DFT results

BiW2Se4Br3 (P312, #149), As_Se defect; r²SCAN+rVV10, against HSE06's band edges; defect's acceptor level, above the valence-band top 0.22 eV; defect's deepest level, from the nearer band edge 0.22 eV; peak energy of the acceptor's emission 1.48 eV; defect's classical barrier to capture 6.40 eV
actinium sesquioxide (Ac2O3) (R-3c, #167); HSE06 hybrid DFT; calculated least direct gap 4.61 eV; calculated band gap with spin-orbit coupling 4.16 eV; density 8.54 g/cm³; energy above competing phases 51 meV/atom; vs lab value: Ac2O3 (hexagonal, P-3m1): density = 9.19 g/cm³ (293 K)
Pa2N3Te (P4/nmm, #129); r2SCAN meta-GGA; net moment 0.00 μB/atom
TiAuAl2(111) (P4/mmm, #123); r2SCAN meta-GGA; surface energy 1.63 J/m2
Ni3Pd2Ga10(01-15) (R-3m, #166), spin polarization neglected; r2SCAN meta-GGA; work function 4.44 eV
ZrZnIn (P63/mmc); r2SCAN meta-GGA; density 7.72 g/cm³; energy above competing phases 29 meV/atom; cohesive energy 3.54 eV/atom; states at Fermi level 0.33 per eV per atom
LuYSc2O6 (R-3); r2SCAN meta-GGA; volume 12.8 Å³/atom
Ca2ZnN2 (I4/mmm, #139); HSE06 hybrid DFT; calculated band gap 1.65 eV; vs lab value: optical gap = 1.6 eV (roughly, an indirect gap, at 300 K, by diffuse reflectance, on a polycrystal)
CsSc12Hf8B4S18 (Pmm2, #25); GGA-PBEsol; volume 18.0 Å³/atom
Ag3PTe4 (Pmn2_1, #31); r²SCAN+rVV10; energy of formation 0.04 eV/atom
Tl3TaSe4 (I-43m); r²SCAN+rVV10; density 7.53 g/cm³; energy above competing phases -45 meV/atom; cohesive energy 3.93 eV/atom
Li3Ba4CuP4 (P6_3/mmc, #194); r²SCAN+rVV10; volume 24.7 Å³/atom